First-principles data

Task: estimate the PBE+D3(BJ) result for hexagonal SrAgAs (P6_3/mmc, #194) (+2.4% uniaxial strain along [1-100]).
Answer: mean atomic volume 24.4 Å^3/atom
Experiment gives unstrained SrAgAs (P63/mmc) a volume of 24.55 Å³/atom (diffraction).

Task: estimate the DFT-PBE result for hexagonal SiC (P6_3mc, #186).
Answer: electron effective mass m* 0.42 m_e
In experiments on SiC (α, P63mc), the electron mass is 0.6 m_e (averaged effective mass).